MgFeO2 (space group R-3m, no. 166)
functional: LDA
remark: doubtful: it includes the strain energy of another functional's geometry
E_f: -2.07 eV atom⁻¹

HfTaNbZrO8 (space group Cmm2, no. 35), +1% axial strain in the [100] direction
functional: r2SCAN
a-axis length: 6.925 Å
length of lattice vector b: 6.879 Å
lattice parameter c: 6.233 Å
calculated density: 7.511 g/cm^3
average nearest-neighbor distance ⟨dNN⟩: 2.036 Å
minimum distance from Ta to its nearest neighbors: 2.011 Å

RuFe3Sn4 (space group R3, no. 146)
functional: PET-OMat-S (machine-learned potential)
E_f: 0.15 eV atom⁻¹

HfTa3O8 (space group P4/mmm, no. 123)
functional: PBE
remark: doubtful
N(E) within ~0.4 eV of EF: 0.748 states/eV per atom

In4AlP5 (space group R3m), -2% uniaxial strain along [0001]
functional: PBEsol
theoretical minimum direct band gap: 0.994 eV
lab value: Al0.2In0.8P (P63mc): band gap 1.8 eV (nanostructure, 300 K, broad cathodoluminescence peak assigned to the shell)

rock-salt TiN (space group Fm-3m)
functional: PBE
V/N: 9.6 Å^3/atom
lab value: volume 9.51 Å³/atom (diffraction)

rhombohedral Sb (space group R-3m), -2% biaxial strain in the (0001) plane
functional: LDA
theoretical energy band gap: 0.00 eV
lab value: unstrained Sb (amorphous): band gap 0.1 eV

Mo3Fe3Sn2 (space group R-3m, no. 166)
functional: PBEsol
N(E) within ~0.2 eV of EF: 0.812 states/eV per atom
spin polarization P close to the Fermi level: 18.91 %
largest single-site spin moment (m_max): 2.254 μB

GeSi3 (space group P-4m2, no. 115)
functional: PBEsol
calculated density: 3.155 g/cm^3
average nearest-neighbor distance ⟨dNN⟩: 2.368 Å
a-axis length: 3.880 Å
lattice parameter c: 5.485 Å
average distance from the Ge site to its 4 nearest neighbors: 2.392 Å

PtNiCu2 (space group R-3m, no. 166)
functional: MACE-MPA-0 (machine-learned potential)
V/N: 12.9 Å^3/atom

AlNb2 (space group P6_3/mmc, no. 194)
functional: PBEsol
calculated density: 7.007 g/cm^3
average nearest-neighbor distance ⟨dNN⟩: 2.688 Å
a-axis length: 4.635 Å
lattice parameter c: 5.422 Å
average distance from the Al site to its 11 nearest neighbors: 2.859 Å
lab value: AlNb2 (P42/mnm): density 6.9 g/cm³

Ti3V2CN4 (space group R-3m, no. 166), +1.2% axial strain in the [11-20] direction
functional: LDA
V/N: 8.9 Å^3/atom

TiTa (space group Cmmm, no. 65), +1.2% axial strain in the [100] direction
functional: PBE
a-axis length: 3.316 Å
length of lattice vector b: 4.619 Å
lattice parameter c: 4.623 Å
calculated density: 10.73 g/cm^3
average nearest-neighbor distance ⟨dNN⟩: 2.843 Å
minimum distance from Ta to its nearest neighbors: 2.843 Å

rocksalt NaBr
functional: CHGNet 0.3.0 (machine-learned potential)
V/N: 27.7 Å^3/atom
lab value: volume 26.65 Å³/atom (305 K, diffraction)

B2 NiAl (space group Pm-3m), +3.6% uniaxial strain along [001]
functional: PBE
minimum optical phonon frequency ω_min at the Γ point (imaginary modes negative): 284.1 cm^-1

WMoN3F3 (space group Cm, no. 8), (100) plane strained biaxially by +2.4%
functional: PET-OMat-S (machine-learned potential)
V/N: 16.8 Å^3/atom

Cd2PbP2 (space group P-4m2, no. 115), using the Mg2PbP2 cell parameters
functional: SCAN
N(E) within ~0.2 eV of EF: 0.419 states/eV per atom

ZrGeO4 (space group P2/c)
functional: rigid-ion Morse (force field)
V/N: 12.2 Å^3/atom
lab value: ZrGeO4 (I41/a): volume 10.41 Å³/atom (diffraction)

NaSbF6 (space group Fm-3m, no. 225), +0.8% axial strain in the [110] direction
functional: PBEsol
effective mass of electrons: 0.91 m_e

B2 CoAl, (001) plane strained biaxially by +2%
functional: r2SCAN
V/N: 11.5 Å^3/atom

V2SSe3 (space group P3m1, no. 156), (0001) plane strained biaxially by +2%
functional: HSE06
largest single-site spin moment (m_max): 1.272 μB

SrPtSb (space group P-6m2)
functional: r2SCAN
V/N: 26.9 Å^3/atom

PtNiRu2 (space group C2/m, no. 12)
functional: PET-OMat-S (machine-learned potential)
shear modulus (VRH average): 122.0 GPa
E_Hill: 316.8 GPa
Poisson's ratio (Hill): 0.298
longitudinal wave speed cL in a polycrystal: 5.512 km/s
S-wave velocity of the polycrystalline material: 2.957 km/s
Debye temperature (elastic): 412.2 K

CsCl-type ThBi
functional: PBEsol+SOC
remark: without LO-TO splitting
maximum zone-center phonon frequency (no LO-TO splitting): 104 cm^-1

Al2CS (space group R3m, no. 160), +2% strain along [11-20], no Poisson relaxation
functional: LDA
average nearest-neighbor distance ⟨dNN⟩: 2.024 Å
minimum distance from C to its nearest neighbors: 1.894 Å
maximum first-shell C–neighbour separation r_max: 2.025 Å

hcp Au
functional: SevenNet-0 (machine-learned potential)
remark: without LO-TO splitting
maximum zone-center phonon frequency (no LO-TO splitting): 110 cm^-1

Hf2VS6 (space group C2/m, no. 12)
functional: PBE+D3(BJ)
V/N: 19.9 Å^3/atom

La2CoSnO6 (space group Fm-3m, no. 225), under 10 GPa pressure
functional: HSE06
magnetization M: 0.09 μ_B/atom

AuIn4 (space group C2/m, no. 12), +0.8% axial strain in the [010] direction
functional: PET-OMat-S (machine-learned potential)
V/N: 26.3 Å^3/atom

ZrMoCoSi2 (space group I-4m2, no. 119), (001) plane strained biaxially by +1%
functional: PBEsol
V/N: 15.0 Å^3/atom

TiMoN2 (space group P-3m1, no. 164)
functional: PET-OMAD-S (machine-learned potential)
shear modulus (VRH average): 188.1 GPa
E_Hill: 468.0 GPa
elastic stiffness c11: 499.1 GPa
elastic stiffness c12: 161.4 GPa
elastic stiffness c13: 201.7 GPa
elastic stiffness c33: 644.1 GPa

Ruddlesden–Popper Na2La2Ti3O10, (001) plane strained biaxially by +4.5%
functional: PBEsol
strain along the (001) plane normal: -3.590 %